DFT results

## tetragonal NPdSr (P4_2/mmc, No. 131)
PBEsol results
resistivity of a square wire of width 8 nm at 300 K: 6.2 μΩ-cm

## rhombohedral Ag2O6SbTa (R-3, No. 148)
r2SCAN results
net magnetic moment μ: 0.00 Bohr magnetons per atom

## rhombohedral CsLiO3Te (R3m, No. 160)
BEEF-vdW results
net magnetic moment μ: 0.00 Bohr magnetons per atom

## RhIr3B (P3m1)
r2SCAN results
atomic volume: 12.7 Å³ per atom

## WC-type niobium nitride (P-6m2, No. 187)
PBEsol results
electrical resistivity due to phonon scattering at 300 K along the least resistive direction: 27.40 μΩ-cm
maximum-to-minimum directional resistivity ratio: 1.39
electron-phonon resistivity at 77 K in the Ziman approximation: 1.98 μΩ-cm
phonon-limited temperature coefficient of resistivity α (300 K): 0.51 % per K
electron mean free time in the Drude model at 300 K: 57.2 fs
PBEsol plasma energy: 1.68 eV
expt.: NbN (Fm-3m): plasma energy = 9.15 eV (film, Drude-Lorentz fit to a published dielectric function)

## trigonal ordered MoSe1.5S0.5 (P3m1, No. 156)
r2SCAN+D4 results
atomic volume: 20.1 Å³ per atom

## TiGa3 (I4/mmm)
phonons alone in r2SCAN, at 300 K results
r2SCAN electron mean free path at 300 K: 14.8 nm

## tetragonal AlNaTe2 (I4/mcm, No. 140)
r2SCANh results
atomic volume: 29.3 Å³ per atom

## LiCu2P2 (I4/mmm)
r2SCAN+rVV10 results
atomic volume: 14.0 Å³ per atom
expt.: volume = 14.43 Å³/atom (diffraction)

## monoclinic ClGa3Te4 (Cm, No. 8)
r2SCAN+rVV10 results
net magnetic moment μ: 0.00 Bohr magnetons per atom

## tetragonal CuGaIn2Tl (P4/nmm, No. 129), spin-paired calculation
r2SCAN results
density: 8.19 g/cc
E_coh: 2.73 eV atom⁻¹
total density of states (TDOS) at E_F: 0.354 per eV per atom

## As8O13 (R-3m)
r2SCAN+D4 results
net magnetic moment μ: 0.00 Bohr magnetons per atom